Formula; Symmetry; System; lab value; Method; Remark; Result
Ti3NbC2N2; R3m; -3% uniaxial strain along [11-20]; -; GFN1-xTB (tight binding); -; volume 8.9 Å³ per atom
tetragonal BaLa5S8; I-4, #82; -; -; r2SCAN; -; volume 24.8 Å³ per atom
cubic MgSr; Pm-3m, #221; -; -; r2SCAN; -; "density 2.514 g/cm³; mean distance to the nearest neighbour 3.635 Å; lattice constant a 4.197 Å; mean distance from the Sr site to its 8 nearest neighbours 3.635 Å"
orthorhombic CaMgTi2O6; Pmn21, #31; -; -; r2SCAN; -; computed band gap 2.99 eV
LuHfZr2N4; P2/m; -; -; SevenNet-l3i5 (machine-learned potential); -; lowest optical phonon at the zone centre (negative if imaginary) 108.6 cm⁻¹
cubic Pb2MnWO6; Fm-3m, #225; -; -; HSE12s; -; net moment 0.50 μB per atom
epsilon1-Cu3Ge; -; ε_[100] = -2%, uniaxial; -; PET-MAD-S 1.6 (machine-learned potential); -; volume 12.2 Å³ per atom
orthorhombic Cu4InGaAl2S8; Amm2, #38; ε_[100] = -1%, uniaxial; -; SevenNet-l3i5 (machine-learned potential); -; volume 19.4 Å³ per atom
cubic CdVF6; Fm-3m, #225; antiferromagnetic order between adjacent (111) planes; -; r2SCAN; doubtful: it includes the strain energy of another functional's geometry; energy relative to the ferromagnetic start -72.35 meV per V atom
monoclinic Na3TaF8; C2/c, #15; -; a = 11.52, b = 5.38, c = 11.21 Å (X-ray diffraction, on the paper's own axes); r2SCAN; -; "lattice constant a 11.47 Å; lattice constant b 5.313 Å; lattice constant c 11.05 Å; density 4.607 g/cm³; mean distance to the nearest neighbour 2.069 Å; β of the conventional cell 120.7 °"
RhGa; P213; +2% biaxial strain in the (001) plane; -; optPBE-vdW; -; computed band gap 0.00 eV
rhombohedral ScZn3AlO6; R3m, #160; external pressure of 4.5 GPa; -; SCAN; -; hole mass (harmonic mean over directions) 1.189 m_e
tetragonal BaSiN2; I-42d, #122; -; BaSiN2 (Cmce): optical gap 4.1 eV (roughly, at an unstated temperature); HSE12; -; computed band gap 3.67 eV
orthorhombic SrLaZn2Si2; Pmma, #51; -; -; r2SCAN; -; energy of formation -0.60 eV per atom
orthorhombic Rh5Al3; Cmmm, #65; (010) in-plane biaxial strain of -1%; -; HSE12; -; volume 13.1 Å³ per atom
CaPbCl4; C2/m; -; -; r2SCAN+rVV10; -; mean distance from the Pb site to its 6 nearest neighbours 2.895 Å
Na3Mn2BiO6; C2; -; -; PBEsol; -; mean electron mass 1.62 electron masses
NiMoF6; R-3; -; -; r2SCAN; doubtful; mean electron mass 7.36 electron masses
orthorhombic LaPdZn; Pnma, #62; -; -; HSE12s; -; density of states within about 0.4 eV of the Fermi level 0.538 states/eV per atom
rhombohedral RbNa2Ag3P2; R-3m, #166; -; -; PET-OMAD-S (machine-learned potential); -; "shear modulus (Hill average) 15.49 GPa; Young's modulus (Hill average) 40.18 GPa; elastic constant C11 51.58 GPa; elastic constant C12 24.70 GPa; elastic constant C13 22.25 GPa; elastic constant C33 55.64 GPa"
monoclinic LuInCl6; C2/m, #12; -; -; r2SCAN+D3(BJ); -; energy relative to the C2/c order 2.720 meV/atom
MgY2HfO6; R-3; -; -; vdW-DF3-opt2; -; volume 12.5 Å³ per atom
rhombohedral RbPtF6; R-3m, #166; -; -; optPBE-vdW; -; volume 16.5 Å³ per atom
HfTiSe2Te2; P3m1; -; -; rev-vdW-DF2; doubtful: the average over energy may be far from the value at the Fermi level itself, and can even change the other way; density of states within about 0.4 eV of the Fermi level 0.419 states/eV per atom